First-principles data

Formula; Symmetry; Case; lab value; Theory; Remark; Result
rhombohedral yttrium lutetium oxide Y3LuO6; R3, rhombohedral; (0001) in-plane biaxial strain of +1.2%; -; DFT (PBE); -; electron effective mass m* 0.47 m0
cubic Y2O3; -; -; a = 10.6 Å, density 5.03 g/cm³ (cubic, theoretical density); DFT (PBE); -; "unit-cell edge length a 10.66 Å; crystallographic density D_x 4.955 g/cm³; mean nearest-neighbour (NN) spacing 2.263 Å; minimum first-shell coordination distance d_min of O 2.260 Å; longest O–neighbour distance in the first coordination sphere 2.345 Å"
tin magnesium oxide SnMgO2; -; freestanding sheet; -; DFT-LDA; doubtful: it relaxed to a cell whose proportions differ from the given one's by over 8%; ionisation energy 5.17 eV
simple cubic Sn; -; 0.5 GPa; Sn (I41/amd) at ambient pressure: volume 27.06 Å³/atom (298 K, diffraction); DFT (r2SCAN); -; V/N 28.3 A^3/atom
LaGa2; P6/mmm; on the lattice of YGa2; -; DFT (PBEsol); doubtful; "isotropic shear modulus μ (Hill approximation) 68.26 GPa; Young's modulus (Voigt–Reuss–Hill average) 171.8 GPa; elastic stiffness c33 125.9 GPa; VRH Poisson's ratio 0.258; polycrystalline longitudinal elastic wave velocity v_l 5.239 km/s; polycrystalline transverse sound velocity 2.991 km/s"
hexagonal sodium osmium oxide Na2OsO4; P-62m, hexagonal; -3.6% biaxial strain parallel to (0001), zero out-of-plane strain; -; DFT (PBE); doubtful: the gap is so narrow that the bands may be inverted; electron effective mass m* 8.18 m0
orthorhombic manganese platinum boride Mn3Pt9B5; Amm2, orthorhombic; -; -; DFT (PBE); -; V/N 12.9 A^3/atom
monoclinic MnFe2Ni3 intermetallic; C2/m, monoclinic; uniaxially strained by -1% along [100]; -; DFT (PBEsol); -; magnetization M 1.26 μ_B/atom
periclase (MgO); -; -; electronic permittivity 3 (from n squared), refractive index 1.74 (mean index); DFT (PBE); -; "mean electronic dielectric constant ε_∞ 3.226; isotropically averaged refractive index n(λ → ∞) 1.796; refractive index difference n_e − n_o 0.000"
tetragonal tantalum oxide Ta2O5; I4/mmm, tetragonal; -; Ta2O5 (β): formation enthalpy -489 kcal/mol (powder, 298.15 K, combustion bomb calorimetry); DFT-LDA; doubtful: it includes the strain energy of another functional's geometry; formation energy -2.98 eV/atom
monoclinic Ge1 Si2; C2/m, monoclinic; uniaxially strained by -1.5% along [100]; -; DFT (r2SCAN); -; hole effective mass (harmonic mean over directions) 0.200 m0
orthorhombic Ca1 N8 Si6; Imm2, orthorhombic; -; -; HSE06@PBE; -; computed direct band gap 4.864 eV
trigonal ordered AlSe0.75S0.25; P3m1, trigonal; same cell size and shape as Ga4Se3S; -; GW (G₀W₀@PBE); -; computed energy band gap 1.90 eV
Li2MnO2F; Cc; -; -; DFT (PBEsol); -; V/N 8.7 A^3/atom
tetragonal cesium lithium gallium chloride Cs2LiGaCl6; P4/mmm, tetragonal; -; -; SevenNet-l3i5 (machine-learned potential); -; formation energy -1.60 eV/atom
alpha-Na2Ti3Cl8; -; -; -; DFT-LDA; doubtful: it includes the strain energy of another functional's geometry; formation energy -1.64 eV/atom
tetragonal Ga1 O6 Pb2 Sb1; P4/mmm, tetragonal; -; -; PET-OMAD-S (machine-learned potential); -; V/N 12.5 A^3/atom
rhombohedral ordered In0.4Ga0.4Al0.2P; R3m, rhombohedral; (0001) in-plane biaxial strain of -3.6%; -; r²SCAN+rVV10; -; hole effective mass (harmonic mean over directions) 0.311 m0
tetragonal ordered Sn0.125Si0.875; I-42m, tetragonal; -; -; DFT-LDA; -; "polycrystalline transverse sound velocity 4.240 km/s; θ_D from the mean sound velocity 503.9 K"
orthorhombic ordered PbZr0.5Ti0.5O3; Pmm2, orthorhombic; -; -; DFT-LDA; -; min. optical phonon freq. at Γ (imag. as negative) 13.03 cm⁻¹
tetragonal PdO; P42/mmc, tetragonal; -; optical gap 0.6 eV (298 K, diffuse reflectance); LDA (VWN); -; computed energy band gap 0.00 eV
zinc-blende AlAs; F-43m; -2% biaxial strain in the (001) plane; unstrained AlAs (zincblende, F-43m): smallest direct gap 3.14 eV (300 K, transmission); HSE06@PBE; -; computed direct band gap 2.903 eV
monoclinic Pt2CoNi intermetallic; P2/m, monoclinic; -; -; EAM (force field); -; "isotropic shear modulus μ (Hill approximation) 62.41 GPa; Young's modulus (Voigt–Reuss–Hill average) 171.2 GPa; VRH Poisson's ratio 0.371; polycrystalline longitudinal elastic wave velocity v_l 4.303 km/s; polycrystalline transverse sound velocity 1.946 km/s; θ_D from the mean sound velocity 279.3 K"
tetragonal barium titanium lead oxide Ba2TiPbO6; P4/mmm, tetragonal; -; -; PW91; -; computed energy band gap 0.00 eV